Simulation summary

BaMoP2O8 (C2/m), -1% biaxial strain in the (001) plane by PET-OMat-S (machine-learned potential) → atomic volume 14.7 A^3/atom; vs lab value: unstrained BaMoP2O8 (C2/m): volume = 14.06 Å³/atom (diffraction)
VNb2CN2 (P-6m2) by DFT-PBEsol → atomic volume 10.1 A^3/atom
HgZnS2 (P63mc), +0.8% uniaxial strain along [11-20] by WC → atomic volume 22.6 A^3/atom
rock-salt YSe (Fm-3m), -2% biaxial strain in the (001) plane by DFT-PBE → atomic volume 23.2 A^3/atom; vs lab value: unstrained YSe (Fm-3m): volume = 23.19 Å³/atom (diffraction)
rhombohedral ScInN2 (R-3m, no. 166) by MACE-MPA-0+D3(BJ) (machine-learned potential) → atomic volume 11.8 A^3/atom
wurtzite InAs (P63mc) by DFT-r2SCAN → atomic volume 28.5 A^3/atom; vs lab value: InAs (F-43m): volume = 27.79 Å³/atom (diffraction)
Ga2Al2SbPAs2 (Aem2), -3% biaxial strain in the (010) plane by GFN1-xTB (tight binding) → atomic volume 22.7 A^3/atom
tetragonal strontium titanate (SrTiO3) (P4mm, no. 99), +1.6% (001) biaxial strain by revPBE → atomic volume 12.8 A^3/atom; vs lab value: unstrained SrTiO3 (Pm-3m): volume = 11.91 Å³/atom (diffraction)
orthorhombic NiAuSn8 (C222, no. 21), under uniaxial strain of +3% in the [001] direction by DFT-PBE → atomic volume 25.3 A^3/atom
ZnSiN2 (R3m), -0.8% biaxial strain in the (0001) plane by DFT-PBE → atomic volume 10.7 A^3/atom
B20 cobalt monogermanide by rev-vdW-DF2 → atomic volume 12.4 A^3/atom
cubic potassium niobate by DFT-PBE → atomic volume 13.0 A^3/atom; vs lab value: KNbO3 (P4mm): volume = 12.98 Å³/atom (diffraction)
monoclinic SnWS4 (P2/m, no. 10), P = 2 GPa by DFT (LDA) → atomic volume 18.9 A^3/atom
trigonal Bi2Te (P-3m1, no. 164), -0.75% (0001) biaxial strain by PBE+D3 → atomic volume 34.1 A^3/atom
NiCuAl2 (P2/m), +0.5% biaxial strain in the (001) plane by DFT-PBEsol → atomic volume 12.8 A^3/atom
CuPt-ordered InGaAs2, +2.4% (0001) biaxial strain by DFT-PBE → atomic volume 27.7 A^3/atom